Computed values

We ran M11-L on TlAlPo2 [I4/mcm] and found that its calculated bandgap energy is 1.2 eV.
We ran r2SCANh on Ca3AsBrCl2 [P4/mmm] and found that its calculated bandgap energy is 2.6 eV.
We ran DFT-HSE06 on Ba5Sb2OTe [P4/mmm] and found that its calculated bandgap energy is 1.1 eV.
We ran DFT-HSE06 on Bi8Se3 [R-3m] and found that its calculated bandgap energy is 0.0 eV.
When Cu2SiSe3 [Cm] is calculated with optB86b-vdW, the calculated bandgap energy is 0.0 eV.
We ran DFT-HSE06 on Hf3Cr2In3 [Immm] ((110)-layered antiferromagnetic order) and found that its calculated bandgap energy is 0.0 eV.
When rhombohedral Ba2BiTaO6 (under 9 GPa pressure) is calculated with HSE06@PBE, the calculated bandgap energy is 3.4 eV. In experiments on Ba2BiTaO6 (R-3), the band gap is 3.2 eV (film, 40 nm, optical absorption).
We ran DFT-HSE06 on GeS2 [I-42d] ([001] axis strained uniaxially by -3%) and found that its calculated bandgap energy is 3.8 eV. Experimentally, unstrained GeS2 (amorphous) has an optical gap of 3.07 eV.
When chalcopyrite-type CuPN2 (biaxially strained by +2.4% in the (001) plane) is calculated with MS0, the calculated bandgap energy is 2.1 eV.
When BaAg2AlTe4 [I-42m] is calculated with HISS, the calculated bandgap energy is 0.0 eV.
When 3R-MoSe2 is calculated with HSE06+D3, the calculated bandgap energy is 1.5 eV. In the lab, MoSe2 (3-layer polytype, R3m) shows an optical gap of 1.4 eV (nanostructure, 2 layers, 4 K, photoluminescence).
When Ir2Ni [P-3m1] (-0.75% biaxial strain in the (11-20) plane) is calculated with HSE12s, the calculated bandgap energy is 0.0 eV.
When Ba2Ag4Sn3As [P-4m2] is calculated with DFT-r2SCAN, the calculated bandgap energy is 0.0 eV.
When Rb2ZnCdAs2 [P-4m2] (using the Cs2ZnCdAs2 cell parameters) is calculated with DFT (LDA), the calculated bandgap energy is 0.0 eV.
We ran DFT-HSE06 on ScGa2YN4 [Pmm2] and found that its calculated bandgap energy is 2.5 eV.
We ran DFT-HSE06 on Zr10MoW [P-1] and found that its calculated bandgap energy is 0.0 eV.
When Cu2SnTe3 [Cmc21] (biaxially strained by +2% in the (001) plane, cell otherwise fixed) is calculated with DFT-HSE06 (remark: doubtful), the calculated bandgap energy is 0.4 eV.
When Rb2KHg3Sb2 [R-3m] is calculated with vdW-DF3-opt1, the calculated bandgap energy is 0.0 eV.
When FeCoPd6 [P4/mmm] is calculated with DFT-HSE06, the calculated bandgap energy is 0.0 eV.
We ran DD-r2SCANH on CuBiO2 [P21/m] and found that its calculated bandgap energy is 1.9 eV.
When NaNCO [Cm] (using the AgNCO cell parameters) is calculated with DFT-HSE06, the calculated bandgap energy is 5.9 eV.
When V10Os [C2/m] is calculated with DFT-HSE06, the calculated bandgap energy is 0.0 eV.
When Li2LaNi [Cmcm] is calculated with DFT-r2SCAN, the calculated bandgap energy is 0.0 eV.
We ran DFT-HSE06 on Ca3Hf2S7 [I4/mmm] and found that its calculated bandgap energy is 1.0 eV.